{"compound": "orthorhombic Hg1 S2 V1", "space_group": "Pmc2_1, no. 26", "system": "spins alternating (100) planes", "method": "r²SCAN+D3(BJ)", "DOS near EF (about ±0.4 eV) [states/eV per atom]": 0.348, "maximum atom-resolved spin moment [μB]": 0.801}
{"compound": "rhombohedral C3H12InN", "space_group": "R3m, no. 160", "method": "HSE06+D3(BJ)", "remark": "doubtful", "harmonic average of the effective mass of holes over crystal directions [m_0]": 3.517}
{"compound": "Nb2Sn", "space_group": "I4/mmm", "method": "DFT-r2SCAN", "B0 [GPa]": 162}
{"compound": "monoclinic C2H6Hg2O6S2", "space_group": "C2/c, no. 15", "system": "at 6 GPa", "method": "PET-MAD-S 1.6+D3(BJ) (machine-learned potential)", "atomic volume [Å³/atom]": 10.3}
{"compound": "rhombohedral Be1 Pb3 S1 Te3", "space_group": "R3m, no. 160", "method": "PET-OMAD-S (machine-learned potential)", "elastic modulus C44 [GPa]": 2.88, "Poisson's ratio from the Hill-averaged bulk and shear moduli": 0.398, "polycrystalline longitudinal sound velocity [km/s]": 2.475, "isotropic aggregate VS [km/s]": 1.020, "Debye temperature ΘD from the average sound velocity [K]": 106.9}
{"compound": "Co2Pt2Ni3Al7", "space_group": "P4/mmm", "system": "+1% biaxial strain in the (001) plane", "method": "SevenNet-0 (machine-learned potential)", "atomic volume [Å³/atom]": 12.8}
{"compound": "tetragonal Cr1 Pt4 Zn1", "space_group": "P4/mmm, no. 123", "method": "DFT-PBEsol", "remark": "not the ground state", "atomic volume [Å³/atom]": 14.0}
{"compound": "Zn3SiO", "space_group": "Imma", "method": "N12", "remark": "doubtful: it includes the strain energy of another functional's geometry", "ΔEf [eV atom⁻¹]": -0.22}
{"compound": "trigonal Ga2 In2 Mg1 Sr1", "space_group": "P-3m1, no. 164", "method": "OFR2", "remark": "doubtful: it includes the strain energy of another functional's geometry", "ΔEf [eV atom⁻¹]": -0.29}
{"compound": "monoclinic Ag1 Cu1", "space_group": "P2_1/m, no. 11", "system": "+1.5% uniaxial strain along [001]", "method": "EAM (force field)", "energy relative to the unstrained structure [meV atom⁻¹]": 0.778, "applied uniaxial stress (σ > 0 for tension) [GPa]": 1.121}
{"compound": "orthorhombic Al1 B4 N5", "space_group": "Imm2, no. 44", "method": "DFT-r2SCAN", "median energy of optical excitations [eV]": 12.04}
{"compound": "monoclinic Ag2 Au6 Ge1 Sb1", "space_group": "C2, no. 5", "system": "on the lattice of Ag2Au6InSb", "method": "HISS", "DOS near EF (about ±0.2 eV) [states/eV per atom]": 0.210}
{"compound": "Sc3RuIr2Al3", "space_group": "P-62m", "method": "LAK", "remark": "doubtful", "DOS near EF (about ±0.2 eV) [states/eV per atom]": 0.720}
{"compound": "rhombohedral MnTe2 (manganese ditelluride)", "space_group": "R-3m, no. 166", "system": "-2.4% biaxial strain in the (0001) plane", "method": "rev-vdW-DF2", "atomic volume [Å³/atom]": 24.9, "expt.": "unstrained MnTe2 (Pa-3): volume = 27.89 Å³/atom (diffraction)"}
{"compound": "rhombohedral Al4 P4 S1 Zn1", "space_group": "R3m, no. 160", "method": "DFT-PBEsol", "minimum optical phonon frequency ω_min at the Γ point (imaginary modes negative) [cm^-1]": 60.09, "relative permittivity εr (electronic contribution, averaged over directions)": 7.872, "orientationally averaged refractive index in the long-wavelength limit": 2.806, "birefringence (ne − no)": 0.007}
{"compound": "Sb4Al3PAs6", "space_group": "R3m", "method": "DFT (LDA)", "DOS near EF (about ±0.4 eV) [states/eV per atom]": 0.128}
{"compound": "rhombohedral La1 Ni2 O6 Ta1", "space_group": "R3, no. 146", "method": "DFT-r2SCAN", "electron effective mass m* [m_0]": 3.27}
{"compound": "Sr2CoGe", "space_group": "R3m", "system": "+1% uniaxial strain along [0001]", "method": "DFT-r2SCAN", "atomic volume [Å³/atom]": 31.1}
{"compound": "tetragonal Co5 Nb1 W4", "space_group": "P4/mmm, no. 123", "method": "BLYP", "ΔEf [eV atom⁻¹]": 0.19}
{"compound": "tetragonal Bi3 Ni1 Rh4 Sr2", "space_group": "P-4m2, no. 115", "method": "DFT-PBEsol", "DOS near EF (about ±0.2 eV) [states/eV per atom]": 0.775, "spin polarization near the Fermi level [%]": -13.69, "maximum atom-resolved spin moment [μB]": 0.397}
{"compound": "trigonal Al5 As4 In1 P2", "space_group": "P3m1, no. 156", "system": "at 1 GPa", "method": "DD-RSH-CAM", "theoretical smallest valence-to-conduction band gap at the same k-point [eV]": 1.970}
{"compound": "BaCaNH", "space_group": "P63mc", "method": "HSE06+BSE", "median energy of optical excitations [eV]": 4.428}
{"compound": "tetragonal Cd2 Cu1 Sc1 Te4", "space_group": "I-42m, no. 121", "method": "GAM", "atomic volume [Å³/atom]": 35.7}
{"compound": "tetragonal At1 O4 Sc3", "space_group": "P4/mmm, no. 123", "method": "DFT-r2SCAN", "atomic volume [Å³/atom]": 15.7}